{"formula": "C6F15P", "sg": "R-3", "case": "at p = 6 GPa", "xc": "r2SCANh", "calculated minimum vertical band gap [eV]": 5.881}
{"formula": "A15 V3Ni", "case": "+1.2% isotropic strain within the (001) plane", "xc": "MACE-MPA-0 (machine-learned potential)", "volume per atom [Å³ per atom]": 12.8}
{"formula": "ThSeF2", "sg": "Pmmn", "xc": "HSE", "calculated energy band gap [eV]": 3.45}
{"formula": "Sr2MgI6", "sg": "C2/m", "xc": "PET-MAD-S 1.6+D3(BJ) (machine-learned potential)", "incompressibility [GPa]": 13}
{"formula": "GeCPb6", "sg": "Cmm2", "xc": "r²SCAN", "volume per atom [Å³ per atom]": 35.0}
{"formula": "TiPd2Ag4", "sg": "C2/m", "case": "at p = 5 GPa", "xc": "WC", "density of states within about 0.2 eV of the Fermi energy [states/eV per atom]": 0.470}
{"formula": "ZrPd2Cu", "sg": "I4/mmm", "xc": "SevenNet-l3i5 (machine-learned potential)", "polycrystalline shear modulus in the Voigt-Reuss-Hill approximation [GPa]": 43.38, "E_Hill [GPa]": 119.0, "elastic stiffness c11 [GPa]": 178.6, "elastic stiffness c12 [GPa]": 133.4, "elastic stiffness c13 [GPa]": 137.3, "elastic stiffness c33 [GPa]": 228.1}
{"formula": "half-Heusler ErNiSb", "sg": "F-43m", "case": "+1% isotropic strain within the (110) plane", "xc": "HSE12s", "density of states within about 0.2 eV of the Fermi energy [states/eV per atom]": 0.028, "spin polarization around the Fermi energy [%]": 17.01, "largest on-site spin moment [μB]": 3.038}
{"formula": "Mg6TiO8", "sg": "Fm-3m", "xc": "HSE", "calculated energy band gap [eV]": 5.52}
{"formula": "CaYB2Se6", "sg": "R-3", "xc": "BLYP", "E_f [eV per atom]": -0.99}
{"formula": "Hf2RhCu3", "sg": "P4mm", "xc": "PET-MAD-S 1.6 (machine-learned potential)", "frequency of the lowest Γ-point optical mode (negative values denote imaginary frequencies) [cm-1]": 67.04}
{"formula": "NiFe2TiO6", "sg": "R3", "xc": "r²SCAN", "remark": "doubtful", "volume per atom [Å³ per atom]": 10.1}
{"formula": "NaCl (sodium chloride)", "sg": "R3m", "case": "at the lattice parameters of AgCl", "measured": "unstrained NaCl (Fm-3m): band gap = 9.1 eV", "xc": "HSE", "calculated energy band gap [eV]": 6.64}
{"formula": "VMoP2", "sg": "P63/mmc", "xc": "PBEsol+DMFT", "maximum PM-phase persistent d-shell moment [μB]": 0.230, "largest instantaneous d-electron local moment [μB]": 1.870, "ratio of the quasiparticle effective mass to the band mass": 1.240}
{"formula": "V7Ir", "sg": "I4/mmm", "xc": "r²SCAN", "elastic stiffness c33 [GPa]": 355.1, "elastic stiffness c44 [GPa]": 56.59, "ν (Hill average)": 0.354, "polycrystalline P-wave velocity [km/s]": 6.109, "S-wave velocity of the polycrystalline material [km/s]": 2.906, "Debye temperature ΘD from the average sound velocity [K]": 411.8}
{"formula": "ZrSnO4", "sg": "Pmmm", "xc": "HSE", "D_calc [g/cm^3]": 6.093, "⟨dNN⟩ [Å]": 2.076}
{"formula": "LiNbIrAl", "sg": "F-43m", "xc": "PBEsol+DMFT", "maximum PM-phase persistent d-shell moment [μB]": 0.026, "largest instantaneous d-electron local moment [μB]": 1.723}
{"formula": "tetragonal bismuth ferrite", "measured": "BiFeO3 (perovskite): saturation moment per atom = 0.01 μB (in a saturating field, 5 K, weak ferromagnetism of canted antiferromagnet, epitaxial film, SQUID magnetometry)", "xc": "TASK", "net magnetic moment μ [μB/atom]": 0.00}
{"formula": "TiAlO3", "sg": "Pnma", "xc": "r²SCAN", "spectral reflectance at 589 nm [%]": 10.04, "index of refraction n for 589 nm light": 1.922, "absorption index k at 589 nm": 0.086, "index of refraction n for 193 nm light": 2.452, "absorption index k at 193 nm": 1.169}
{"formula": "SnSe2 (tin diselenide)", "sg": "R3m", "case": "at p = 0.5 GPa", "xc": "r²SCAN", "density of states within about 0.2 eV of the Fermi energy [states/eV per atom]": 0.272, "mean carrier speed at the Fermi energy [10⁵ m/s]": 4.860}
{"formula": "ordered GaSe0.625S0.375", "sg": "P3m1", "case": "at p = 2 GPa", "xc": "r2SCAN+D4", "calculated minimum vertical band gap [eV]": 1.557}
{"formula": "MnCo2Ge", "sg": "Fm-3m", "case": "+2% isotropic strain within the (111) plane", "measured": "unstrained MnCo2Ge (L21 Heusler, Fm-3m): band gap = 0 eV (metallic, no gap)", "xc": "r²SCAN", "calculated energy band gap [eV]": 0.00}
{"formula": "Ba4TaNbO9", "sg": "P3c1", "xc": "HSE", "calculated minimum vertical band gap [eV]": 5.146}
{"formula": "ordered RuAs1.5P0.5", "sg": "Pm", "case": "-1.2% isotropic strain within the (001) plane", "xc": "HSE", "volume per atom [Å³ per atom]": 15.6}
{"formula": "Ti3Ru", "sg": "Pm-3n", "xc": "HSE", "remark": "doubtful: it includes the strain energy of another functional's geometry", "E_f [eV per atom]": -0.26}
{"formula": "Na3CrO8", "sg": "I-42m", "xc": "PBEsol+DMFT", "maximum PM-phase persistent d-shell moment [μB]": 1.112, "largest instantaneous d-electron local moment [μB]": 1.834}
{"formula": "Rh2Pt5", "sg": "C2/m", "case": "uniaxial [100] strain of +1%", "xc": "LDA (VWN)", "density of states within about 0.2 eV of the Fermi energy [states/eV per atom]": 1.870}
{"formula": "K2TlInSb2", "sg": "Cm", "xc": "r²SCAN", "incompressibility [GPa]": 20}
{"formula": "Ag6AsPS8", "sg": "Pm", "xc": "evGW@r2SCAN", "calculated minimum vertical band gap [eV]": 2.077}
{"formula": "Ca2ScBiO6", "sg": "Fm-3m", "xc": "DFT-LDA", "calculated minimum vertical band gap [eV]": 2.587}
{"formula": "CoNiAl5", "sg": "R3m", "xc": "PET-OMat-S (machine-learned potential)", "E_f [eV per atom]": -0.23}
{"formula": "PdGaF6", "sg": "P-1", "xc": "GGA-PBEsol", "volume per atom [Å³ per atom]": 12.3}